Computed values

Formula  Symmetry  System  Theory  Remark  Result  measured
K6Fe2O5  Cm, #8  +0.8% uniaxial strain along [001]  DFT-r2SCAN  -  largest local spin magnetic moment μ_spin 3.451 Bohr magnetons; strain energy per atom 0.107 meV per atom; uniaxial tensile stress (negative in compression) 0.238 GPa  -
Hg3Zn2Te5  Cm, #8  -  PET-OMat-S (machine-learned potential)  -  bulk modulus B 36 GPa  -
Fe3Sn  P6_3/mmc, #194  -0.5% biaxial strain in the (10-10) plane  DFT-HSE06  -  total magnetic moment per atom 2.17 Bohr magnetons per atom  Fe3Sn (P63/mmc): net moment = 1.7 μB/atom (at 2 K, by SQUID magnetometry, on a single crystal)
CrFCl2  Immm  -  DFT-HSE06  -  hole conductivity effective mass (directional harmonic mean) 1.780 m0; largest local spin magnetic moment μ_spin 2.922 Bohr magnetons  -
NbWZr2S8  P3m1, #156  at 1.5 GPa  HSE06+D3(BJ)  -  theoretical E_g 0.00 eV  -
TaWV2C4  C2/m  -  PET-OMat-S (machine-learned potential)  -  volume per atom 10.0 Å³ per atom  -
Pd4AgAu2  C2/c  -  DFT-r2SCAN  -  unit-cell parameter a 4.893 Å; unit cell dimension b 19.90 Å; unit-cell parameter c 4.892 Å; density ρ 13.75 g cm⁻³; mean nearest-neighbour distance 2.803 Å; conventional unit cell angle β 109.9 degrees  -
TiZnCd2  P4/mmm, #123  -  DFT-HSE06  doubtful: a missing or small moment may come from starting with too little spin, or none  density of states N(E) averaged over approximately E_F ± 0.2 eV 0.718 states/eV per atom; mean Fermi velocity ⟨v_F⟩ 4.110 10⁵ m/s  -
TaNb3Mo3Al  R3, #146  +1.5% biaxial strain in the (11-20) plane  DFT (LDA)  -  density of states N(E) averaged over approximately E_F ± 0.2 eV 0.633 states/eV per atom  -
CrRh2Pb  I4/mmm, #139  -  MS0  -  density of states N(E) averaged over approximately E_F ± 0.4 eV 0.387 states/eV per atom; largest local spin magnetic moment μ_spin 3.051 Bohr magnetons  -
BeSnPSb  Cc, #9  -  PET-MAD-S 1.6 (machine-learned potential)  -  formation enthalpy -0.13 eV atom⁻¹  -
Co2FeGa  Fm-3m  -  DFT-HSE06  -  density of states N(E) averaged over approximately E_F ± 0.2 eV 0.720 states/eV per atom; spin polarisation of the electronic states near the Fermi level -65.17 %; modulus of rigidity (Hill average) 65.15 GPa; E_Hill 160.3 GPa; elastic constant C11 142.1 GPa; elastic constant C12 77.44 GPa  -
Ag2AuSn  P3m1, #156  -  DFT-r2SCAN  doubtful  mean Fermi velocity ⟨v_F⟩ 11.12 10⁵ m/s  -
KCaSbCl6  P312, #149  -  TASK  doubtful  average electron effective mass 2.07 m0  -
NaMgAsI6  P312, #149  -  AM05  doubtful: it includes the strain energy of another functional's geometry  formation enthalpy -0.90 eV atom⁻¹  -
CBr4N2S3  Pna21  -  PET-OMAD-S+D3(BJ) (machine-learned potential)  -  volume per atom 21.5 Å³ per atom  -
stibnite Sb2S3  Pnma, #62  -  rev-vdW-DF2  -  median of the energy distribution of optical transitions 3.036 eV  -
Nb2GaSn3  Fdd2, #43  -  PET-MAD-S 1.6 (machine-learned potential)  -  formation enthalpy -0.08 eV atom⁻¹  -
NaBaVF6  P312, #149  +1% biaxial strain in the (0001) plane  DFT (LDA)  -  volume per atom 15.2 Å³ per atom  -
CoNi7B4  Amm2, #38  +1% uniaxial strain along [001]  SOGGA  -  total magnetic moment per atom 0.06 Bohr magnetons per atom  -
HfSnSe2Te2  Pm, #6  -  DFT (LDA)  -  density of states N(E) averaged over approximately E_F ± 0.4 eV 0.349 states/eV per atom  -
IrSeBr  Pmmn  on the lattice of IrSBr  r²SCAN+D3(BJ)  doubtful: the gap is so narrow that the bands may be crossed or inverted  theoretical E_g 0.10 eV  -
PtCuGaZn  F-43m, #216  on the lattice of PtCuGaAl  DFT-HSE06  -  theoretical E_g 0.00 eV  -
SrCaPd2Ga4Si2  C2, #5  -  DFT-HSE06  -  formation enthalpy -0.63 eV atom⁻¹  -
1T-VS2  P-3m1, #164  -  vdW-DF-cx  -  density of states N(E) averaged over approximately E_F ± 0.2 eV 0.737 states/eV per atom; mean Fermi velocity ⟨v_F⟩ 3.088 10⁵ m/s  -
La7YO12  Pm, #6  at 3 GPa  PBE0-1/3  -  theoretical min. direct gap 5.480 eV; median of the energy distribution of optical transitions 11.49 eV  -
AgPtCuAl5  P4mm  +0.75% uniaxial strain along [001]  DFT-r2SCAN  -  mean strain normal to the load axis -0.227 %  -
Ba4PbSeI2  P2/m  -1.5% biaxial strain in the (001) plane  PET-OMat-S+D3(BJ) (machine-learned potential)  -  strain energy per atom 1.736 meV per atom; ⟨σ_∥⟩ (tension positive) -0.446 GPa  -
Pt2Se3  R-3m, #166  -1% biaxial strain in the (0001) plane  GFN1-xTB (tight binding)  -  theoretical E_g 0.00 eV  -
ZrTaSn2S8  P2/m, #10  -  r²SCAN+D3(BJ)  -  density ρ 4.709 g cm⁻³; mean nearest-neighbour distance 2.513 Å; unit-cell parameter a 8.678 Å; unit cell dimension b 3.583 Å; unit-cell parameter c 8.728 Å; conventional unit cell angle β 95.46 degrees  -
Ge3Si3N8  C2  on the lattice of Sn3Si3N8  GW (G₀W₀@r²SCAN)  -  theoretical min. direct gap 3.006 eV  -
Cd4ZnS5  R3m, #160  +1.6% biaxial strain in the (0001) plane  DFT-PBEsol  -  average electron effective mass 0.12 m0  -